According to PET-OMat-S (machine-learned potential), NiW (Pmm2) has a volume of 13.5 Å3/atom.

At the PBE level, MgSnGe2Sb4 (Cm) (+1.5% uniaxial strain along [010]) shows a volume of 28.1 Å3/atom.

According to PET-OMat-S (machine-learned potential), Sn3SiO8 (P2/m, monoclinic) has a volume of 11.4 Å3/atom.

According to PBEsol, Co2Ag3Ru (P2/m, monoclinic) has a volume of 14.2 Å3/atom.

According to SevenNet-l3i5 (machine-learned potential), chalcopyrite MgSiN2 has a volume of 10.8 Å3/atom.

At the LDA level, Sn3Si7 (R3m, rhombohedral) (-2.4% biaxial strain parallel to (0001)) shows a volume of 22.4 Å3/atom.

According to SCAN, AuS (F-43m, cubic) has a volume of 21.4 Å3/atom.

According to PBEsol, Y2Zr2O5Se2 (I4/mmm, tetragonal) (at a pressure of 4 GPa) has a volume of 16.6 Å3/atom.

According to PBE, Zr4Fe2In5 (P2/m) has a volume of 20.7 Å3/atom.

According to PBE, MnP-type NiSi (-1.5% biaxial strain parallel to (100)) has a volume of 12.0 Å3/atom. Experiment gives unstrained NiSi (Pnma) a volume of 12.09 Å³/atom (diffraction).

At the rev-vdW-DF2 level, Ge2InGaTe5 (P3m1) shows a volume of 28.2 Å3/atom.

At the MACE-MPA-0+D3(BJ) (machine-learned potential) level, W2S3Se (P3m1, trigonal) shows a volume of 18.5 Å3/atom.

At the PBEsol level, KLaZr2O6 (I-42m, tetragonal) (+2.4% biaxial strain parallel to (001)) shows a volume of 14.1 Å3/atom.

According to PET-OMat-S (machine-learned potential), TaP (P-6m2, hexagonal) has a volume of 15.9 Å3/atom.

At the PBEsol level, GeSi3O8 (Cmmm) (+3% biaxial strain in the (001) plane) shows a volume of 8.6 Å3/atom.

At the SevenNet-l3i5 (machine-learned potential) level, LiLaTi2O6 (P4/mmm, tetragonal) shows a volume of 11.9 Å3/atom.

At the PBE+D3(BJ) level, PbSnO2 (P4mm, tetragonal) (uniaxially strained by -2% along [001]) shows a volume of 18.4 Å3/atom.

According to PET-OMAD-S (machine-learned potential), SnPb2S3 (I4/mmm, tetragonal) (uniaxially strained by +0.75% along [001]) has a volume of 25.2 Å3/atom.

At the PBE+D3(BJ) level, alpha-CsPbI3 (Pm-3m) (at 1 GPa) shows a volume of 48.4 Å3/atom. When CsPbI3 (Pnma) at ambient pressure is measured, the volume is 44.39 Å³/atom (293 K, diffraction).

According to vdW-DF-C09, Cu3Se2 (Cmm2) (-3.6% biaxial strain in the (001) plane) has a volume of 17.0 Å3/atom. Experiment gives unstrained Cu3Se2 (P-421m) a volume of 17.54 Å³/atom (diffraction).

At the PBE level, A15 V3Ga (+2% biaxial strain parallel to (001)) shows a volume of 13.9 Å3/atom.

According to MACE-MPA-0 (machine-learned potential), HfPtSi (F-43m, cubic) has a volume of 18.8 Å3/atom. When HfPtSi (Pnma) is measured, the volume is 15.91 Å³/atom (diffraction).

According to PBE+U, MnPbSnO5 (C2/m) has a volume of 15.6 Å3/atom.

According to LDA, GaAl4As5 (Imm2, orthorhombic) (uniaxially strained by +1% along [001]) has a volume of 22.5 Å3/atom.

At the r2SCAN+rVV10 level, YB6 (Pm-3m) shows a volume of 9.7 Å3/atom.

According to PBEsol, SrHfO3 (Imma, orthorhombic) has a volume of 13.4 Å3/atom.

According to LDA, Si4GeSn3 (P2, monoclinic) has a volume of 24.4 Å3/atom.

According to PBEsol, Ir2Sb (Fm-3m) has a volume of 18.0 Å3/atom.

According to PET-OMat-S (machine-learned potential), AlBP2 (P3m1) has a volume of 16.1 Å3/atom.

At the CHGNet 0.3.0 (machine-learned potential) level, HfTiSi2 (Pmc2_1, orthorhombic) (uniaxially strained by +2.4% along [100]) shows a volume of 16.2 Å3/atom.

At the SevenNet-0 (machine-learned potential) level, Mg2Cd2Se3Te (P3m1, trigonal) shows a volume of 30.1 Å3/atom.

According to AM05, Rb2PdC2 (P-3m1, trigonal) has a volume of 26.5 Å3/atom. In the lab, it shows a volume of 26.30 Å³/atom (diffraction).